Computed values

WSSe, sheet
functional: vdW-DF-cx
remark: doubtful
VBM depth below vacuum: 5.24 eV

PbSiGe2 (#156)
functional: SCAN
remark: doubtful: it includes the strain energy of another functional's geometry
ΔH_f: 0.23 eV atom⁻¹

Pt2GeSi (#26)
functional: PBE
ΔH_f: -0.55 eV atom⁻¹

MnFeCoNi2 (#7), 2:2 superlattice
functional: r2SCAN
calculated VBM–CBM gap: 0.00 eV

CoPd (#187)
functional: PBEsol
density of states N(E) averaged over approximately E_F ± 0.4 eV: 1.146 states/eV per atom
spin polarisation in the vicinity of the Fermi level: -72.48 %
max. atomic spin moment m_s: 1.998 Bohr magnetons
experiment: CoPd (alloy, Fm-3m): ordered moment 2 μB (for Co, neutron diffuse scattering)

Re4S2Se5Te (#156)
functional: PBE+D3(BJ)
calculated VBM–CBM gap: 0.00 eV

MnFeCo2Pd2Ni2 (Pmmm), 1 + 1 superlattice
functional: PBE
remark: doubtful: it includes the strain energy of another functional's geometry
ΔH_f: -0.01 eV atom⁻¹

CrPCl, sheet, bilayer, one layer rotated by 180°, P directly above Cl
functional: r2SCAN+rVV10
remark: doubtful
VBM depth below vacuum: 6.79 eV